Computed values

[r2SCAN] BaPdAlSi2 [I4mm] (remark: without LO-TO splitting): highest-frequency Γ mode without LO–TO splitting = 302 1/cm
[PET-MAD-S 1.6 (machine-learned potential)] tetragonal CaO4W [I4_1/a, #88], (001) plane strained biaxially by +1.5%, remaining dimensions unchanged: strain energy E_s = 3.754 meV per atom, average in-plane stress (σ_xx + σ_yy)/2 (tensile > 0) = 2.952 GPa
[PBEsol] monoclinic NOSb [Cc, #9], -0.5% isotropic strain within the (001) plane: theoretical smallest direct gap = 1.686 eV
[LDA] 6H-PbI2 [P3m1]: frequency of the lowest Γ-point optical mode (negative values denote imaginary frequencies) = 14.33 1/cm
[PBEsol] orthorhombic HfSb4Sc2Ti4Zr [Amm2, #38]: polycrystalline longitudinal elastic wave velocity v_l = 5.088 km s⁻¹, v_t (polycrystal) = 2.742 km s⁻¹, θ_D^el = 335.9 K
[AM05] rhombohedral Ge3Se2Sn2Te3 [R3m, #160] (remark: doubtful: it includes the strain energy of another functional's geometry): E_f = -0.2 eV atom⁻¹
[PET-MAD-S 1.6 (machine-learned potential)] rhombohedral CdMg6O7 [R-3m, #166] (remark: without LO-TO splitting): highest-frequency Γ mode without LO–TO splitting = 676 1/cm
[HSE06] tetragonal MnTa5 [P4/mmm, #123]: K_0 = 216 GPa
[HSE06] YScAlN3 [P3m1], +1.6% uniaxial strain along [1-100], other dimensions held: theoretical smallest direct gap = 2.672 eV
[r2SCAN+rVV10] trigonal S2Se4Sn2Zr [P-3m1, #164], using the Sn2TiS2Se4 cell parameters: theoretical electronic band gap = 0.6 eV
[PBEsol] orthorhombic KO3Ta [Cmmm, #65]: crystal density = 6.691 g/cm^3, average nearest-neighbor distance = 2.129 angstrom, a-axis lattice constant = 5.816 angstrom, unit-cell parameter b = 11.61 angstrom, length of lattice vector c = 3.941 angstrom, d_min(Ta–any atom) = 1.973 angstrom [experiment: KO3Ta (cubic perovskite, Pm-3m): density 7.012 g/cm³]
[PET-OMat-S (machine-learned potential)] tetragonal BiBrSr4Te2 [I4/mmm, #139] (remark: without LO-TO splitting): highest-frequency Γ mode without LO–TO splitting = 121 1/cm
[HISS] tetragonal CoCsO2 [P4/nmm, #129] (remark: not the ground state): elastic stiffness c33 = 14.21 GPa, elastic stiffness c44 = 13.64 GPa, maximum site-projected spin moment = 2.978 μB, ν_VRH = 0.243 [experiment: CoCsO2 (Cmce): ordered moment 2.628 μB (for Co, 300 K, neutron powder diffraction)]
[HSE06] cubic FeGeNi2 [Fm-3m, #225]: total magnetic moment per atom = 0.9 μB per atom
[PBEsol] rhombohedral LiNOSi [R3m, #160]: volume per atom = 10 Å³/atom
[optB86b-vdW] monoclinic PtSe6SnV [Cm, #8]: D(E) averaged from about 0.2 eV below to about 0.2 eV above E_F = 0.486 states/eV per atom, spin polarisation in the vicinity of the Fermi level = 68.76 %, maximum site-projected spin moment = 1.341 μB
[PET-OMAD-S (machine-learned potential)] monoclinic In2LaN5Sc2 [C2/m, #12] (remark: without LO-TO splitting): highest-frequency Γ mode without LO–TO splitting = 590 1/cm
[PBEsol] monoclinic As2PdPtSr2 [Pc, #7]: volume per atom = 23 Å³/atom
[HSE03] rhombohedral BaBiO3, +0.75% isotropic strain within the (11-20) plane (remark: doubtful: the cells may differ in a second way, such as a distortion that only some of them made, so their differences needn't come from the stated change): theoretical smallest direct gap = 1.604 eV
[SCAN] orthorhombic Nb2NiSi2 [Immm, #71]: E_f = -0.7 eV atom⁻¹
[LDA] hexagonal C2Sc [P6/mmm, #191], using the ScB2 cell parameters: D(E) averaged from about 0.2 eV below to about 0.2 eV above E_F = 0.533 states/eV per atom, average Fermi velocity = 5.600 10⁵ m/s
[rev-vdW-DF2] Ca2Li2HfSe5 [C2/m]: electron effective mass = 0.40 m_0
[HSEsol] SrCaPt2Ga [Imm2], -1% biaxial strain in the (010) plane: D(E) averaged from about 0.2 eV below to about 0.2 eV above E_F = 0.277 states/eV per atom, strain energy E_s = 2.171 meV per atom, average in-plane stress (σ_xx + σ_yy)/2 (tensile > 0) = -1.598 GPa
[MS0] triclinic Cs2OSb2Te3 [P1, #1]: volume per atom = 41 Å³/atom